With GFN1-xTB (tight binding), we obtain for rhombohedral GaAlP₂ [No. 160] a bulk modulus of 59 GPa.
Calculations on hexagonal NiS with DFT-PBE yield a mean atomic volume of 13 Å³ per atom. In experiments on NiS (P63/mmc), the volume is 13.60 Å³/atom (diffraction).
Calculations on rhombohedral SiGe [No. 166] ((11-20)-plane biaxial strain: -1%) with DFT-PBE yield an E_strain of 2.456 meV atom⁻¹ and a half-trace of the in-plane stress tensor (compression negative) of -1.777 GPa.
Calculations on rhombohedral Sn₄S₇Se [No. 160] (+0.75% uniaxial strain parallel to [1-100]) with PBE0@PBE yield a calculated E_gap of 2.4 eV.
Calculations on trigonal HfMoN₂ [No. 164] ((10-10)-plane biaxial strain: -1.6%) with PET-OMat-S (machine-learned potential) yield an E_strain of 10.10 meV atom⁻¹ and a half-trace of the in-plane stress tensor (compression negative) of -9.258 GPa.
Calculations on orthorhombic GeSiO₃ [No. 38] with DFT-PBEsol yield a calculated smallest direct gap of 2.742 eV.
Calculations on tetragonal MnFePt₃Ni₃ [No. 115] with PET-OMat-S (machine-learned potential) yield a lowest optical-branch frequency at the BZ center (negative for an imaginary mode) of 89.30 cm⁻¹.
With DFT (LDA), we obtain for YLiS2O8 [Amm2] (at 10 GPa) a lattice parameter a of 6.366 Å, a b of 6.489 Å, a c of 5.895 Å, a mass density of 3.927 g/cm³ and an average nearest-neighbor distance ⟨dNN⟩ of 1.566 Å.
With PET-OMat-S+D3(BJ) (machine-learned potential), we obtain for hexagonal La₂SSe₂ [No. 187] ((10-10)-plane biaxial strain: -1.5%) an E_strain of 3.391 meV atom⁻¹ and a half-trace of the in-plane stress tensor (compression negative) of -1.082 GPa.
With B3PW91, we obtain for wurtzite AlN [P63mc] (+3% uniaxial strain along [11-20], other dimensions held) a calculated E_gap of 5.7 eV. When unstrained AlN (hexagonal, P63mc) is measured, the band gap is 6.28 eV (0 K).
Calculations on NiMoAl10 [P312] (-0.5% biaxial strain in the (0001) plane) with PET-MAD-S 1.6 (machine-learned potential) yield a mean atomic volume of 15 Å³ per atom.
Calculations on tetragonal Fe₃Cu₃Sb₂ [No. 115] with MACE-MPA-0 (machine-learned potential) yield a lowest optical-branch frequency at the BZ center (negative for an imaginary mode) of 73.59 cm⁻¹.
Calculations on K2NiF6 [Fm-3m] with DFT-HSE06 yield a calculated E_gap of 4.2 eV.
Calculations on tetragonal MgZn₂O₃ [No. 119] with HSE06@PBE yield a calculated smallest direct gap of 3.232 eV. In experiments on MgZn2O3 (alloy, P63mc), the band gap is 3.99 eV (film, optical transmission).
Calculations on ScTlS2 [P63/mmc] (-1% biaxial strain in the (10-10) plane) with DFT-HSE06 yield a calculated E_gap of 1.4 eV. Experimentally, unstrained ScTlS2 (P63/mmc) has a band gap of 1.51 eV (optical).
Calculations on rhombohedral Ga₆AlP₃As₄ [No. 160] ((0001)-plane biaxial strain: +1%) with GFN1-xTB (tight binding) yield a mean atomic volume of 23 Å³ per atom.
With MS2, we obtain for rhombohedral NiAg [No. 166] (+1.5% uniaxial strain parallel to [0001]) (remark: doubtful) a density of states within about 0.2 eV of the Fermi energy of 1.003 states/eV per atom.
Calculations on orthorhombic TaNbP₂ [No. 44] ((010)-plane biaxial strain: +1%, cell clamped out of plane) with PET-OMat-S (machine-learned potential) yield a lowest optical-branch frequency at the BZ center (negative for an imaginary mode) of 152.0 cm⁻¹.
With DFT-r2SCAN, we obtain for Hf3TiN4 [Pmm2] (-1.5% uniaxial strain along [001]) (remark: doubtful) a density of states within about 0.2 eV of the Fermi energy of 0.282 states/eV per atom.
Calculations on tetragonal Ru₂Co₂Cu₃Al₇ [No. 99] ((001)-plane biaxial strain: +2.4%) with AM05 yield a net magnetic moment μ of 0.0 μ_B/atom.
With DFT-PBE, we obtain for tetragonal Li₂NiFeO₄ [No. 119] a mean atomic volume of 9 Å³ per atom.
Calculations on ε-TaN [No. 189] ((10-10)-plane biaxial strain: +1.5%, cell clamped out of plane) with DFT-PBE yield a density of states within about 0.2 eV of the Fermi energy of 0.104 states/eV per atom, an E_strain of 11.49 meV atom⁻¹ and a half-trace of the in-plane stress tensor (compression negative) of 10.46 GPa.
With MACE-MPA-0 (machine-learned potential), we obtain for monoclinic ScAlO₃ [No. 12] a lowest optical-branch frequency at the BZ center (negative for an imaginary mode) of 101.9 cm⁻¹.
With TPSS, we obtain for HfTiN2F2 [P-4m2] a formation enthalpy of -2.1 eV atom⁻¹.
Calculations on Al2PAs [Cm] (+1.6% biaxial strain in the (001) plane) with DFT-PBE (remark: doubtful) yield an electron effective mass of 0.33 m_e.
Calculations on orthorhombic Mg₂Zn₃O₅ [No. 44] with DFT-PBE yield a mean atomic volume of 12 Å³ per atom.
Calculations on HfVSe4 [R-3m] with DFT-PBE yield a largest local magnetic moment (spin contribution) of 1.838 μB.
Calculations on orthorhombic BPO₄ [No. 23] (-1.5% uniaxial strain parallel to [100]) with HSE06@PBE yield a calculated smallest direct gap of 8.436 eV.
Calculations on double perovskite Cs₂NaInCl₆ ((001)-plane biaxial strain: +1.6%, cell clamped out of plane) with DFT-PBEsol (remark: without LO-TO splitting) yield a highest phonon wavenumber at q = 0 (without LO–TO splitting) of 276 cm⁻¹. As measured, unstrained Cs2NaInCl6 (Fm-3m) has a highest zone-centre phonon of 292 cm⁻¹ (powder, Raman spectroscopy).
With DFT-PBE, we obtain for tetragonal La₂MnCoSi₂ [No. 115] ((001)-plane biaxial strain: -1%) a strain along the (001) plane normal of 1.556 %.
Calculations on calomel (HgCl) ((100)-plane biaxial strain: +2%) with DFT (LDA) yield an electron effective mass of 0.67 m_e.
Calculations on orthorhombic NaTl [No. 65] with DFT-PBE yield a mass density of 6.552 g/cm³ and an average nearest-neighbor distance ⟨dNN⟩ of 3.389 Å.